Simulation summary

r²SCAN predicts that orthorhombic Al1 Mn5 [Cmmm, orthorhombic] has an average volume per atom of 13.8 Å3/atom. r²SCAN gives In3Te2 [R-3m] an incompressibility of 33 GPa. r²SCAN predicts that rhombohedral Bi1 Na1 Te2 [R3̄m, rhombohedral] (spin polarisation off) has a mass per unit volume of 6.13 g/cc and a cohesive energy of 2.62 eV/atom. HSE06+D3 predicts that tetragonal As2 Cd1 [I4₁22, tetragonal] has an average volume per atom of 23.9 Å3/atom. HSE gives CaNb2O4 [Pbcm] a computed minimum direct band gap of 2.38 eV, a computed SOC-corrected band gap of 2.07 eV, a mass per unit volume of 5.53 g/cc and an energy relative to the most stable decomposition products of -95 meV/atom. r²SCAN gives tetragonal Rh2 Sn1 V1 [I4/mmm, tetragonal] a magnetization M of 0.00 μ_B/atom. r²SCAN predicts that triclinic Ba24 O36 V1 Zr5 [P1̄, triclinic] has a mass per unit volume of 6.05 g/cc, an energy relative to the most stable decomposition products of 58 meV/atom and a cohesive energy of 5.85 eV/atom. r²SCAN+U predicts that triclinic Nb1 O6 V2 [P1, triclinic] has a mass per unit volume of 4.69 g/cc and an energy relative to the most stable decomposition products of 69 meV/atom. HSE gives trigonal Ho1 Li3 P2 [P3̄m1, trigonal] (remark: 4f levels left out) a computed E_gap of 0.77 eV. Experimentally, K1 O3 V1 (Pbcm) has a band gap of 3.1 eV (powder, 295 K, diffuse reflectance). HSE gives orthorhombic K1 O3 V1 [Pbcm, orthorhombic] a computed minimum direct band gap of 4.65 eV. r²SCAN+rVV10 predicts that BiSc4Te3 [P-6m2] has a mass per unit volume of 6.18 g/cc, an energy relative to the most stable decomposition products of -1 meV/atom, a cohesive energy of 4.61 eV/atom and a density of states at the Fermi energy of 0.53 per eV per atom. r²SCAN gives cubic Ba1 Nb1 O6 Sr1 Zr1 [F4̄3m, cubic] a surface energy of the most stable facet and termination of 0.53 J m⁻² and a work function of the most stable termination of the lowest-energy surface of 1.01 eV. r²SCAN gives orthorhombic N1 Sb1 Ti3 [Cmcm, orthorhombic] a computed E_gap of 0.00 eV. r²SCAN predicts that the cubic Na1 O3 W1(100) surface [Pm3̄m, cubic] has a surface energy σ of 1.21 J m⁻². r²SCAN+rVV10 gives the orthorhombic B1 O6 Sc3(021) surface [Pnma, orthorhombic] a surface energy σ of 1.58 J m⁻². r²SCAN predicts that In3PTe3 [Cm] (remark: without spin-orbit coupling) has a computed E_gap of 0.09 eV. r²SCAN+rVV10 gives the tetragonal Be1 Bi1 Hf1(201) surface [P4/nmm, tetragonal] a surface energy σ of 0.12 J m⁻². r²SCAN predicts that Cu24PtTi3Mo4Se32 [Cm] has an incompressibility of 34 GPa. r²SCAN gives orthorhombic Mg1 Ru2 Si1 [Cmcm, orthorhombic] an enthalpy of formation of -0.41 eV/atom. r²SCAN predicts that monoclinic Ag2 S1 Se3 Si1 Zn1 [Cm, monoclinic] has an enthalpy of formation of -0.47 eV/atom. r²SCAN+rVV10 predicts that the triclinic ordered Zr₀.₇₅Ti₀.₂₅O₂(010) surface [P1, triclinic] has a semilocal ionisation potential IP = E_vac − EV of 7.95 eV and an electron affinity χ from a semilocal functional of 4.27 eV. r²SCAN predicts that the (112) surface of CrMoO4 [Cmmm] has a surface energy σ of 1.37 J m⁻². RPBE predicts that the ullmannite-type NiSbSe(100) surface (remark: on (100), next to Ni and Se) has an activation barrier Ea for dissociating gaseous H₂ on the surface, calculated with the RPBE functional of 0.937 eV, an ETS for H₂ dissociation in RPBE of 0.94 eV and a RPBE dissociative adsorption energy of H₂ (adjacent fragments) of 0.88 eV. r²SCAN predicts that Ni3Cu7 [C2/m] has an average volume per atom of 11.1 Å3/atom.